Simulation summary

DFT (PBEsol) run on Ru2CoSn (Fm-3m) finished: net spin moment = 0.70 μB per atom
r2SCAN meta-GGA run on Pt2Mo-type VNi2 (Immm), (010) surface, 5.3 Å film finished: net spin moment = 0.59 μB per atom
DFT (PBEsol) run on CrSnO4 (100) surface (Cmmm), 6.5 Å film finished: net spin moment = 0.33 μB per atom
DFT (PBE) run on MnFe2 (Cmmm), (010) surface, 8.0 Å film finished: net spin moment = 2.02 μB per atom
SCAN run on BaCu2B2O6 (I4/mcm) (remark: not the ground state) finished: net spin moment = 0.18 μB per atom
DFT (PBEsol) run on FeCoNiPt (Imm2) finished: net spin moment = 1.33 μB per atom; vs experimental value: Fe0.25Co0.25Ni0.25Pt0.25 (alloy, Fm-3m): saturation moment per atom 1.456 μB (50 K, isothermal magnetization curve)
r²SCAN+rVV10 run on Co3Si2 (11-20) surface (P-6m2), 3.8 Å film finished: net spin moment = 0.80 μB per atom
HSE06 hybrid DFT run on Cr2SbTe (11-20) surface (P-6m2), 4.0 Å film finished: net spin moment = 1.75 μB per atom
DFT (PBEsol) run on Sr2PrSbO6 (Fm-3m) finished: net spin moment = 0.20 μB per atom
DFT-LDA run on FeNiI4 (P2_1/m) finished: net spin moment = 1.00 μB per atom
DFT (PBEsol) run on fcc nickel (111) surface, 9.9 Å film finished: net spin moment = 0.67 μB per atom
DFT-LDA run on fcc cobalt metal (111) surface, 8.1 Å film finished: net spin moment = 1.66 μB per atom
DFT-LDA run on NiPt (R-3m) finished: net spin moment = 0.48 μB per atom; vs experimental value: Ni0.5Pt0.5 (alloy, Fm-3m): saturation moment per atom 0.22 μB (average moment per atom)
DFT (PBE) run on hexagonal manganese monoantimonide (10-10) surface, 14.2 Å film finished: net spin moment = 1.64 μB per atom
r²SCAN+rVV10 run on NiBr2 (R-3m) finished: net spin moment = 0.67 μB per atom
DFT (PBE) run on NbMn (Cmmm), (010) surface, 6.8 Å film finished: net spin moment = 0.58 μB per atom